Within PET-OMAD-S (machine-learned potential), TiTa in Cmmm (-0.8% uniaxial strain along [100]) (remark: without LO-TO splitting) is found to have a top optical phonon of 184 cm-1.

ordered ZnSe<sub>0.4</sub>Te<sub>0.6</sub> in I-4m2, #119 was studied in GGA-PBEsol (remark: without LO-TO splitting), where its top optical phonon equals 220 cm-1.

Ir<sub>2</sub>Si in P6<sub>3</sub>/mmc, #194 (at 20 GPa) was studied in r²SCAN (remark: without LO-TO splitting), where its top optical phonon equals 402 cm-1.

Within MACE-MPA-0 (machine-learned potential), VWHfC<sub>3</sub> in P-3m1, #164 (at 15 GPa) (remark: without LO-TO splitting) is found to have a top optical phonon of 687 cm-1.

Within GGA-PBEsol, PbNiCu<sub>2</sub> in Fm-3m, #225 (remark: without LO-TO splitting) is found to have a top optical phonon of 176 cm-1.

wurtzite CdS in P63mc was studied in PET-MAD-S 1.6 (machine-learned potential) (remark: without LO-TO splitting), where its top optical phonon equals 301 cm-1. Experimentally, CdS (F-43m) has a highest zone-centre phonon of 246 cm⁻¹ (film, 4.1 nm, 100 K, in situ resonant Raman).

Within PET-OMAD-S (machine-learned potential), W<sub>2</sub>NbCN<sub>2</sub> in P-6m2, #187 (remark: without LO-TO splitting) is found to have a top optical phonon of 694 cm-1.

Within MACE-MPA-0+D3(BJ) (machine-learned potential), LuOBiS2 in P4/nmm (remark: without LO-TO splitting) is found to have a top optical phonon of 479 cm-1.

Al<sub>2</sub>Pd in Fm-3m, #225 was studied in GGA-PBEsol (remark: without LO-TO splitting), where its top optical phonon equals 283 cm-1.

CuBS2 in I-42d (+1.2% biaxial strain in the (001) plane) was studied in GGA-PBEsol (remark: without LO-TO splitting), where its top optical phonon equals 653 cm-1.

Within PET-MAD-S 1.6 (machine-learned potential), CdZnTe2 in P3m1 (remark: without LO-TO splitting) is found to have a top optical phonon of 175 cm-1.

MgBrI in P3m1, #156 (+1.6% uniaxial strain along [11-20], other dimensions held) was studied in PBE+D3(BJ) (remark: without LO-TO splitting), where its top optical phonon equals 274 cm-1.

C in Fd-3m (-1% biaxial strain in the (001) plane) was studied in GGA-PBE (remark: without LO-TO splitting), where its top optical phonon equals 1316 cm-1. In the lab, unstrained C (diamond, Fd-3m) shows a highest zone-centre phonon of 1332 cm⁻¹ (single crystal, T2g, Raman).

Within GGA-PBEsol, silver arsenate in P-43n, #218 (remark: without LO-TO splitting) is found to have a top optical phonon of 731 cm-1.

Within PBE+D3(BJ), CdTeMoO<sub>6</sub> in P-42<sub>1</sub>m, #113 (+2% biaxial strain in the (001) plane) (remark: without LO-TO splitting) is found to have a top optical phonon of 940 cm-1.

Ge2Ga2O5 in P-3m1 was studied in DFT-LDA (remark: without LO-TO splitting), where its top optical phonon equals 525 cm-1.

Within GGA-PBEsol, Sn<sub>2</sub>CdCaLi<sub>4</sub> in R-3m, #166 (remark: without LO-TO splitting) is found to have a top optical phonon of 372 cm-1.

Within GGA-PBEsol, Si<sub>3</sub>GeSn<sub>2</sub> in I-4m2, #119 (at 1 GPa) (remark: without LO-TO splitting) is found to have a top optical phonon of 372 cm-1.

Within GGA-PBE, TiSi in Cmmm (+1.2% biaxial strain in the (100) plane) (remark: without LO-TO splitting) is found to have a top optical phonon of 341 cm-1.

NiCo<sub>2</sub>Si<sub>6</sub> in P-3m1, #164 (-3.6% biaxial strain in the (0001) plane) was studied in GGA-PBEsol (remark: without LO-TO splitting), where its top optical phonon equals 410 cm-1.

CuCdO<sub>2</sub> in P4/mmm, #123 was studied in GGA-PBE (remark: without LO-TO splitting), where its top optical phonon equals 570 cm-1.

Within optB88-vdW, lithium arsenide in I4/mmm, #139 (on the lattice of Li3Sb) (remark: without LO-TO splitting) is found to have a top optical phonon of 295 cm-1.

Within GGA-PBEsol, Ti<sub>2</sub>PbCaO<sub>6</sub> in P4mm, #99 (remark: without LO-TO splitting) is found to have a top optical phonon of 787 cm-1.

InSe in I4/mcm was studied in PET-OMAD-S (machine-learned potential) (remark: without LO-TO splitting), where its top optical phonon equals 230 cm-1. As measured, InSe (γ (3R), R3m) has a highest zone-centre phonon of 225 cm⁻¹ (single crystal, A1 nonpolar mode, Raman scattering).

ordered Cd<sub>0.5</sub>Hg<sub>0.5</sub>Se in P-4m2, #115 was studied in DFT-LDA (remark: without LO-TO splitting), where its top optical phonon equals 189 cm-1.

Zn<sub>2</sub>NCl in P3m1, #156 (+2% biaxial strain in the (0001) plane) was studied in PBE+D3(BJ) (remark: without LO-TO splitting), where its top optical phonon equals 589 cm-1.

Al<sub>3</sub>Pt<sub>2</sub> in P-3m1, #164 (-0.8% biaxial strain in the (0001) plane) was studied in MACE-MPA-0 (machine-learned potential) (remark: without LO-TO splitting), where its top optical phonon equals 336 cm-1.

A sheet of TlGaTe2 was studied in PET-OMAD-S (machine-learned potential) (remark: without LO-TO splitting), where its top optical phonon equals 223 cm-1.

Within GGA-PBEsol, ordered ZnSe<sub>0.5</sub>Te<sub>0.5</sub> in P3m1, #156 (at 2 GPa) (remark: without LO-TO splitting) is found to have a top optical phonon of 224 cm-1.

BAlSb<sub>2</sub> in P3m1, #156 was studied in PET-OMAD-S (machine-learned potential) (remark: without LO-TO splitting), where its top optical phonon equals 528 cm-1.

Within PET-OMAD-S (machine-learned potential), Al<sub>2</sub>GaAs<sub>2</sub>Sb in P3m1, #156 (remark: without LO-TO splitting) is found to have a top optical phonon of 354 cm-1.

Within PET-MAD-S 1.6+D3(BJ) (machine-learned potential), HgZnBiI in P3m1 (remark: without LO-TO splitting) is found to have a top optical phonon of 195 cm-1.